Calculated properties

1. Ti6GaSi in Pm-3: DFT (PBEsol) bulk modulus 133 GPa
2. MoGeSi in C2/c: DFT (PBEsol) bulk modulus 194 GPa
3. V3S4Se2 in P3m1: rVV10 bulk modulus 41 GPa
4. Ru7Cu in Fm-3m: GFN1-xTB (tight binding) bulk modulus 188 GPa
5. Rh2Ni3 in I4/mmm: PET-OMat-S (machine-learned potential) bulk modulus 210 GPa
6. TiIrRhPt in Pmmm: hybrid DFT (HSE06) bulk modulus 294 GPa
7. Mg3Se2Te in I-4m2: PET-OMat-S+D3(BJ) (machine-learned potential) bulk modulus 45 GPa
8. WPtAg in P4/nmm: PET-OMat-S (machine-learned potential) bulk modulus 172 GPa
9. Hf2Co in I4/mcm: DFT (PBEsol) bulk modulus 143 GPa
10. La2Rh in R-3m: PET-MAD-S 1.6 (machine-learned potential) bulk modulus 38 GPa
11. ruthenium aluminide in P4/mmm: PET-OMAD-S (machine-learned potential) bulk modulus 205 GPa; vs measured: RuAl (Pm-3m): bulk modulus 208 GPa (polycrystal, experimental column of Table 8)
12. AgNb3O8 in C2/c: DFT (PBEsol) bulk modulus 128 GPa